DFT results

Experimentally, unstrained MnO2 (P42/mnm) has a volume of 9.24 Å³/atom (diffraction). When MnO2 (P42nm) (-1.5% biaxial strain parallel to (001)) is calculated with PBE, the mean atomic volume is 9.2 Å3/atom.
When Al8CoCu2Pt (C222) is calculated with MACE-MPA-0 (machine-learned potential), the mean atomic volume is 14.9 Å3/atom.
We ran PET-OMat-S (machine-learned potential) on ordered Ta0.125Nb0.875C (P2/m) (+2% biaxial strain parallel to (001)) and found that its mean atomic volume is 11.7 Å3/atom.
When ordered Mg0.5Zn0.5O (R-3m) is calculated with PBEsol, the mean atomic volume is 9.5 Å3/atom.
When CHfNW (P4/mmm) is calculated with PBEsol, the mean atomic volume is 10.8 Å3/atom.
We ran SevenNet-l3i5 (machine-learned potential) on CdZnSSe (P3m1) and found that its mean atomic volume is 24.8 Å3/atom.
When PdTe2 (P-3m1) is measured, the volume is 23.90 Å³/atom (113 K, diffraction). When PdTe2 (P-3m1) is calculated with PBE+D3(BJ), the mean atomic volume is 23.8 Å3/atom.
In experiments on unstrained AlLaO3 (R-3c), the volume is 10.85 Å³/atom (diffraction). When rhombohedral AlLaO3 (-2% biaxial strain parallel to (0001)) is calculated with PBE, the mean atomic volume is 10.9 Å3/atom.